Simulation summary

PBEsol gives Ca$_2$AuO$_2$I (R-3m, rhombohedral) (remark: without LO-TO splitting) a top optical phonon of 595 cm-1.
PET-OMAD-S (machine-learned potential) gives Cu$_2$ZnBr$_4$ (P-42m, tetragonal) (at 1.5 GPa) (remark: without LO-TO splitting) a top optical phonon of 216 cm-1.
HSE06 predicts that Ti$_2$PdSb$_3$ (P-4m2, tetragonal) (remark: without LO-TO splitting) has a top optical phonon of 226 cm-1.
PET-OMAD-S (machine-learned potential) gives Y$_2$LiSb$_4$ (P-4m2, tetragonal) (remark: without LO-TO splitting) a top optical phonon of 441 cm-1.
r2SCAN gives RbBaSbCl$_6$ (P312, trigonal) (remark: without LO-TO splitting) a top optical phonon of 241 cm-1.
r2SCAN predicts that Zn$_2$SSe (R3m, rhombohedral) (remark: without LO-TO splitting) has a top optical phonon of 301 cm-1.
HSE06 gives CuBC$_4$N$_4$ (P-43m, cubic) (-3% uniaxial strain along [001]) (remark: without LO-TO splitting) a top optical phonon of 2370 cm-1.
HISS predicts that LaNiPdAs$_2$ (I-4m2, tetragonal) (remark: without LO-TO splitting) has a top optical phonon of 238 cm-1.
HSE06+D3(BJ) predicts that HSbS2 (C2/m) (remark: without LO-TO splitting) has a top optical phonon of 2623 cm-1.
PET-OMAD-S (machine-learned potential) gives InGa$_3$N$_3$As (P3m1, trigonal) (remark: without LO-TO splitting) a top optical phonon of 619 cm-1.
When Sn (beta-Sn, body-centred tetragonal, I41/amd) is measured, the highest zone-centre phonon is 125.1 cm⁻¹ (300 K, Raman scattering). MACE-MPA-0 (machine-learned potential) predicts that hexagonal diamond Sn (P63/mmc) (remark: without LO-TO splitting) has a top optical phonon of 164 cm-1.
PBEsol predicts that In$_2$Ga$_2$Al$_3$As$_7$ (R3m, rhombohedral) (remark: without LO-TO splitting) has a top optical phonon of 372 cm-1.
PET-OMat-S+D3(BJ) (machine-learned potential) predicts that AsF$_3$ (Cmcm, orthorhombic) (remark: without LO-TO splitting) has a top optical phonon of 624 cm-1.
Experimentally, GaN (F-43m) has a highest zone-centre phonon of 552 cm⁻¹. PBEsol predicts that GaN (P4$_2$/mnm, tetragonal) (remark: without LO-TO splitting) has a top optical phonon of 729 cm-1.
PBEsol gives TaVIr$_2$O$_8$ (Immm, orthorhombic) (remark: without LO-TO splitting) a top optical phonon of 802 cm-1.
r2SCAN predicts that HfFeNiSi$_2$ (I-4m2, tetragonal) (-0.8% uniaxial strain along [001]) (remark: without LO-TO splitting) has a top optical phonon of 543 cm-1.